How well do first-principles methods describe ZrNi5 (F-43m)?

Band gap
- expt.: 0 eV (AuBe5 type, a metal, no gap)
- calculated, LDA (VWN): 0.00 eV
- calculated, GGA-PBE: 0.00 eV
- calculated, r²SCAN+rVV10: 0.00 eV
- calculated, LDA: 0.00 eV
- calculated, GGA-PBEsol: 0.00 eV

Formation energy
- expt.: -209.9 kJ/mol, or -0.3625 eV/atom (formation enthalpy, powder, calorimetry)
- calculated, LDA: -0.356 eV/atom
- calculated, MACE-MPA-0 (machine-learned potential): -0.316 eV/atom
- calculated, GGA-PBEsol: -0.341 eV/atom
- calculated, r²SCAN+rVV10: -0.291 eV/atom

Lattice constant a
- expt.: 6.72 Å
- expt.: 6.702 Å (C15b)
- expt.: 6.71 Å (powder X-ray diffraction)
- calculated, LDA: 6.54 Å